Computed values

Bi3SbSeTe5 (Cm) by PBEsol+D3 (remark: doubtful: it includes the strain energy of another functional's geometry) => formation energy -0.2 eV per atom
Ga6PAs2Sb3 (P3m1), on the lattice of In6PAs2Sb3 by PET-OMat-S (machine-learned potential) => lowest optical phonon at the zone centre (negative if imaginary) 30.86 cm⁻¹
ordered Ca0.5Sr0.5HfO3 (Amm2) by PBE => volume 14 Å³ per atom
lead copper hydride PbCuH4 (P4/mmm) by MACE-MPA-0 (machine-learned potential) (remark: doubtful: it relaxed to a cell whose proportions differ from the given one's by over 8%) => formation energy 0.4 eV per atom
MgZn2Se3 (P3m1), on the lattice of MgZn2S3 by mBJ => electron effective mass 0.23 electron masses
NiCuAl2 (P4/mmm) by LDA => formation energy -0.5 eV per atom
zinc tin oxide ZnSn5O6, freestanding sheet by PBE => calculated band gap 2.7 eV
cubic perovskite LaAlO3 by PBE (remark: without LO-TO splitting) => highest zone-center phonon 639 cm⁻¹
GaAlP2 (P-4m2) by PBE => density 3.155 g/cm³, mean distance to the nearest neighbour 2.382 Å, lattice constant a 3.896 Å, lattice constant c 5.500 Å, mean distance from the P site to its 4 nearest neighbours 2.384 Å
strontium lead titanium oxide SrPbTi2O6 (I4mm), on the lattice of BaSrTi2O6 by rev-vdW-DF2 => calculated smallest direct gap 1.977 eV
Mg-Co-Ni compound Mg4Co3Ni5 (P63/mmc) by PBE => formation energy -0.1 eV per atom
cubic Ag2O (Pn-3m), +0.8% biaxial strain in the (110) plane by PBEsol => lowest optical phonon at the zone centre (negative if imaginary) 42.32 cm⁻¹
Rb (Im-3m) by PET-MAD-S 1.6 (machine-learned potential) => volume 94 Å³ per atom; vs experiment: volume 87.10 Å³/atom (5 K, diffraction)
Ru-Ni compound Ru5Ni (P-6m2), on the lattice of Ru5Pt by PBEsol => density of states within about 0.2 eV of the Fermi level 1.050 states/eV per atom
Rh-Cu-Al compound Rh3Cu3Al2 (R-3m) by PBEsol => density of states within about 0.2 eV of the Fermi level 0.722 states/eV per atom
Pb4C3Ge (Amm2), -1% biaxial strain in the (010) plane by BLYP => volume 24 Å³ per atom